First-principles data

crystal	symmetry	method	volume [Å³/atom]	measured
AlAu4Pt2	I4/mmm, No. 139	r²SCAN	16.3	-
YCu6Si2	P4/mmm	r²SCAN	13.8	-
Sr3ScAs3	Cmce	r²SCAN	30.7	-
MgCsF3	Pm-3m, No. 221	r²SCAN	14.8	-
WHfCu6Te8	F-43m, No. 216	HSE06	27.3	-
Zr3Nb2MoC6	R3m	r²SCAN	11.9	-
HfPtO4	P2/m, No. 10	r²SCAN	13.6	-
Zn4Si	P-3m1, No. 164	r²SCAN	14.6	-
Sb5Te4	P-3m1, No. 164	r²SCAN+rVV10	31.6	-
K3NaTa4O12	R3m	r²SCAN	12.6	-
Ir7Fe	Fm-3m, No. 225	r²SCAN	14.1	-
AuCuZr2Hf2	P4/mmm, No. 123	r²SCAN	19.9	-
SnBi2Te4	R-3m, No. 166	r²SCAN+rVV10	34.0	-
NbZrTe	P4/nmm, No. 129	r²SCAN+D4	23.7	-
L10 AuCu	-	r²SCAN+rVV10	14.3	volume = 14.39 Å³/atom (diffraction)
Ga4In3	Pbcm, No. 57	r²SCAN	21.8	-